First-principles data

HSE06 predicts that HgZn5S5Se (space group P3m1) (-0.8% uniaxial strain along [0001]) has a computed lowest direct bandgap of 2.105 eV, a median energy of optical excitations of 7.250 eV, a total energy per atom referenced to zero strain of 0.492 meV per atom and an applied uniaxial stress (σ > 0 for tension) of -0.891 GPa.
evGW@r2SCAN predicts that tetragonal SnSrCu₂Se₄ (space group I4̄2m) has a computed lowest direct bandgap of 1.340 eV.
Measurements on Xe (solid, Fm-3m) find a band gap of 9.27 eV. DSH predicts that cubic Xe (space group Im3̄m) has a computed lowest direct bandgap of 10.31 eV.
Measurements on Si (diamond, Fd-3m) find a smallest direct gap of 3.4 eV (approximate). HSE06 gives monoclinic Si (space group C2/m) a computed lowest direct bandgap of 1.266 eV.
vdW-DF predicts that orthorhombic AlGa₆Sb₃As₄ (space group Imm2) has a computed lowest direct bandgap of 0.185 eV.
HSE06 gives orthorhombic Hg₃CdSTe₃ (space group Pmm2) (at the lattice parameters of ZnHg₃STe₃) a computed lowest direct bandgap of 0.349 eV.
In the lab, unstrained ZrTiO4 (alloy, Pbcn) shows a band gap of 3.65 eV (diffuse reflectance at room temperature). LDA predicts that ZrTiO4 (space group P-421m) (+2% uniaxial strain along [001]) has a computed lowest direct bandgap of 2.397 eV.
HSE06 gives monoclinic Sn₂BaO₃ (space group C2/c) (under 1 GPa) a computed lowest direct bandgap of 2.272 eV.
HSE06 gives monoclinic Cd₈S₆TeSe (space group Pm) a computed lowest direct bandgap of 1.044 eV.
HSE06 predicts that orthorhombic Al₄SrBaS₈ (space group C222) has a computed lowest direct bandgap of 4.908 eV.
PBEsol gives orthorhombic Cd₄PbSe₅ (space group Imm2) a computed lowest direct bandgap of 1.401 eV.
In experiments on unstrained InP (zinc blende, F-43m), the band gap is 1.34 eV (300 K). PBEsol predicts that zinc-blende InP (+4.5% shear, axes [001] and [110]) has a computed lowest direct bandgap of 0.419 eV.